- Sr2Sb2O2Se3 (C2/m, monoclinic): DFT-r2SCAN calculated band gap 0.93 eV [expt.: Sr2Sb2O2Se3 (P21/c): optical gap = 1.72 eV (at an unstated temperature, by diffuse reflectance, on a powder)]
- ordered In0.75Al0.25As(11-20) surface (P3m1, trigonal), slab thickness = 10.5 Å: DFT-HSE06 calculated band gap 1.65 eV